[B3PW91] YHBr2 (P63/mmc, hexagonal): theoretical electronic band gap = 5.0 eV
[r2SCAN+D3(BJ)] AuF2 (Cmce), +2% uniaxial strain along [001], other dimensions held: theoretical electronic band gap = 0.0 eV
[PET-OMat-S (machine-learned potential)] Ti4Co7Ni (P2/m, monoclinic): elastic Debye temperature θ_D = 504.2 K
[DFT (PBEsol)] Sr4SnAs (Cmcm) (remark: without LO-TO splitting): ω_max(Γ) = 162 cm-1
[evGW0@r2SCAN] Rb2HfI6 (R-3, rhombohedral): theoretical electronic band gap = 4.4 eV
[r2SCAN+rVV10] Ti4InC2S (P-6m2): density of states N(E) averaged over approximately E_F ± 0.2 eV = 0.262 states/eV per atom
[r2SCAN meta-GGA] PbHg2TeSSe (P21, monoclinic), keeping the CdHg2TeSSe lattice: lowest optical-branch frequency at the BZ center (negative for an imaginary mode) = 22.55 cm-1
[MS-PBEl] Sc4InAl (Amm2): volume per atom = 23 Å³ per atom
[GFN1-xTB (tight binding)] SnGe4Si (P3m1, trigonal): elastic constant C44 = 27.70 GPa, VRH Poisson's ratio = 0.306, empirically estimated Vickers hardness = 4.527 GPa, longitudinal wave speed c_L in a polycrystal = 4.715 km s⁻¹, transverse elastic wave velocity in the polycrystal = 2.493 km s⁻¹, elastic Debye temperature θ_D = 283.4 K
[MACE-MPA-0 (machine-learned potential)] Mn3AuN (P-4m2, tetragonal) (remark: doubtful): K_0 = 126 GPa
[DFT (PBEsol)] corundum V2O3 (R-3c), -1% biaxial strain in the (10-10) plane: theoretical electronic band gap = 0.0 eV [observed: unstrained V2O3 (C2/c): band gap 0.6 eV (at an unstated temperature)]
[DFT (PBEsol)] CdRuNiPb (F-43m): volume per atom = 16 Å³ per atom
[HSE06 hybrid DFT] Ca2Ti2SnSiO10 (C2, monoclinic), under biaxial strain of +0.75% in the (010) plane: theoretical minimum direct band gap = 4.425 eV, strain energy per atom = 0.840 meV atom⁻¹, half-trace of the in-plane stress tensor (compression negative) = 1.429 GPa
[MACE-MPA-0 (machine-learned potential)] AlN (F-43m, cubic), [111] axis strained uniaxially by -0.5%: volume per atom = 11 Å³ per atom [observed: unstrained AlN (P63mc): volume 10.43 Å³/atom (diffraction)]
[HISS] HfPd6Zn (P4/mmm, tetragonal): volume per atom = 15 Å³ per atom
[DFT-LDA] CuIn3Sb2S2 (P-4m2, tetragonal): volume per atom = 27 Å³ per atom